Computed values

Task: estimate the r²SCAN+rVV10 result for Li2Cu3Si [R-3m].
Answer: mass density 4.93 g/cm^3, decomposition energy (negative if stable) 5 meV/atom, cohesive energy of the solid 3.59 eV atom⁻¹ and density of states at the Fermi level 0.36 per eV per atom

Task: estimate the r²SCAN+rVV10 result for RbBrClF [P21/m].
Answer: formation energy from the elements -1.58 eV atom⁻¹

Q: What does HSE06+D3 give for molybdenum ditelluride [P6<sub>3</sub>/mmc]?
A: The formation energy from the elements is -0.34 eV atom⁻¹.
Experiment gives MoTe2 (P21/m) a formation enthalpy of -84 kJ/mol, or -0.2902 eV/atom (powder, 298.15 K, quoted from O'Hare and Hope).

Task: estimate the LDA result for praseodymium scandate [Pnma].
Answer: formation energy from the elements -3.81 eV atom⁻¹